Simulation summary

Q: What does r2SCAN meta-GGA give for Li10Sc3TeBr17 (space group I-4c2)?
A: The volume is 25 Å³ per atom.

Q: What does HSE06 hybrid DFT give for FrLaO2 (space group Pna21)?
A: The volume is 28 Å³ per atom.

Q: What does HSE06 hybrid DFT give for Ca3PN (space group Pnma, no. 62)?
A: The volume is 21 Å³ per atom.
In the lab, Ca3PN (Pm-3m) shows a volume of 21.16 Å³/atom (diffraction).

Task: estimate the r2SCAN+rVV10 result for CaPdN (space group P4/nmm, no. 129).
Answer: volume 15 Å³ per atom

Q: What does r2SCAN meta-GGA give for Na5Li2Hg (space group Pmma, no. 51)?
A: The volume is 30 Å³ per atom.

Q: What does r2SCAN meta-GGA give for CsPdH3 (space group P6_3/mmc, no. 194)?
A: The volume is 18 Å³ per atom.

Task: estimate the DFT (PBEsol) result for Ta3In (space group P4/mmm, no. 123).
Answer: volume 18 Å³ per atom

Q: What does r2SCAN+rVV10 give for ordered Na0.5Li0.5Cl (space group Pmc2_1, no. 26)?
A: The volume is 24 Å³ per atom.

Task: estimate the DFT-LDA result for ScBr2O4(ClO2) (space group C2, no. 5).
Answer: volume 20 Å³ per atom

Task: estimate the r2SCAN meta-GGA result for USc2C3 (space group Immm).
Answer: volume 14 Å³ per atom

Q: What does r2SCAN+rVV10 give for ordered Cs0.6Rb0.2K0.2I (space group R3m, no. 160)?
A: The volume is 52 Å³ per atom.

Q: What does r2SCAN+D4 give for BiAlTe (space group R-3m)?
A: The volume is 35 Å³ per atom.

Task: estimate the r2SCAN meta-GGA result for BaCdSbH (space group P3m1, no. 156).
Answer: volume 26 Å³ per atom

Task: estimate the r2SCAN meta-GGA result for AgZnIn4 (space group I422).
Answer: volume 22 Å³ per atom

Q: What does r2SCAN meta-GGA give for Rh2Te3 (space group R-3c, no. 167)?
A: The volume is 23 Å³ per atom.

Q: What does r2SCAN meta-GGA give for TiCu2Zn (space group Fm-3m, no. 225)?
A: The volume is 13 Å³ per atom.